Simulation summary

| Crystal | Symmetry | Case | Theory | Remark | Volume [Å³ per atom] | expt. |
|---|---|---|---|---|---|---|
| FeGaAl | I4mm | at 2 GPa | r2SCAN+rVV10 | - | 12 | - |
| Ti2FeAuCo2Al2 | P-4m2 | - | SevenNet-l3i5 (machine-learned potential) | not the ground state; doubtful: it relaxed to a cell whose proportions differ from the given one's by over 8% | 13 | - |
| Pt7Ge | Fm-3m | +2% uniaxial strain along [110] | GFN1-xTB (tight binding) | - | 16 | - |
| Ta6O | C2/m | at 9 GPa | HSE06 | - | 16 | - |
| ordered LaAuAl0.5In0.5Ga2 | Pmm2 | - | HSE06 | - | 21 | - |
| Cu7Sn3 | C2/m | - | PET-OMat-S (machine-learned potential) | - | 15 | - |
| ordered LaTa0.5Nb0.5O4 | P-1 | - | r²SCAN | - | 14 | - |
| CB4Cl6O | R3m | at 1 GPa | rVV10 | - | 19 | CB4Cl6O (R3m) at ambient pressure: volume 22.69 Å³/atom (292 K, diffraction) |
| RbAgSiCl6 | P312 | - | r²SCAN | - | 29 | - |
| ErAlH6 | R-3m | - | PBEsol | - | 8 | - |
| KMg4As3 | R-3m | - | MS2 | - | 25 | - |
| Ca5Bi2O2 | P4/mmm | - | MS-B86bl | - | 25 | - |